Mn2CaSrP4 [No. 38] was studied in r2SCAN, where its volume equals 20.5 Å3/atom.

Within r²SCAN+U, FeNbCl6 [P1] is found to have a volume of 26.3 Å3/atom.

Within r²SCAN+rVV10, cubic perovskite PbRbCl3 [No. 221] is found to have a volume of 35.4 Å3/atom.

Experiment gives NiSi (Pnma) a volume of 12.10 Å³/atom (diffraction). CsCl-type NiSi was studied in r2SCAN, where its volume equals 11.0 Å3/atom.

antifluorite Rh2As was studied in PBE, where its volume equals 15.7 Å3/atom.

CoMnB [No. 46] was studied in r2SCAN, where its volume equals 9.2 Å3/atom.

Ir2S3 [No. 60] (NSP calculation) was studied in PBE, where its volume equals 16.0 Å3/atom.

Be4LaNaN4 [No. 97] was studied in r2SCAN, where its volume equals 11.1 Å3/atom.